We ran HSE06 on Ga6K22Te7 (space group Fm-3m, cubic) and found that its calculated band-gap energy is 0.00 eV.
When Ga2Sc4ZnGeS12 (space group P21, monoclinic) is calculated with the study of doping limits (r²SCAN, against HSE06's band edges), the E_pin(p-type) − E_VBM is 1.28 eV, the n-type doping limit (E_CBM − EF) is 0.74 eV and the lesser of the p-type doping limit above EV and the n-type doping limit below EC is 0.74 eV.
When TlPr23As8O48 (space group P1) is calculated with r²SCAN, the average volume per atom is 16.0 Å³/atom.
When BiSc3B4O12 (space group R-3, rhombohedral) is calculated with r²SCAN, the average volume per atom is 10.7 Å³/atom.
We ran r²SCAN on the (21-31) surface of PaNi5 (space group P6/mmm) and found that its work function φ is 4.26 eV.
When TaZnMgLaO6 (space group P42/n, tetragonal) is calculated with a hybrid's calculation of manganese's light (HSE06 ΔSCF on r²SCAN+U's structure, scaled to measurement), the Mn²⁺ photoluminescence (PL) energy is 2.41 eV.
When the LaLi3Sb2 (0001) surface (space group P-3m1, trigonal) is calculated with r²SCAN, the E_surf is 0.49 J m-2.
When CoCuAl2 (space group Fm-3m) is calculated with r²SCAN, the bulk modulus is 152 GPa.
We ran RPBE on the (001) surface of TaNbIr (space group Cmmm) (remark: on the Nb6Ir5 side of (001), next to Nb) and found that its RPBE energy barrier for dissociative chemisorption of CH4(g) is 0.43 eV and its RPBE transition-state energy for CH4 dissociation is 0.43 eV.
We ran r²SCAN+U on the V3CaO4 (0 0 1) surface (space group Pmma, orthorhombic) (on: cation) and found that its energy change upon CO adsorption on a metal or metalloid ion is -1.29 eV.
When Al10Zn3Ca3Te20 (space group P1, triclinic) is calculated with r²SCAN, the ΔHf is -0.75 eV per atom.
We ran r²SCAN on the Ta3HfSi2 (0 0 1) surface (space group Cmmm, orthorhombic) and found that its E_surf is 2.79 J m-2.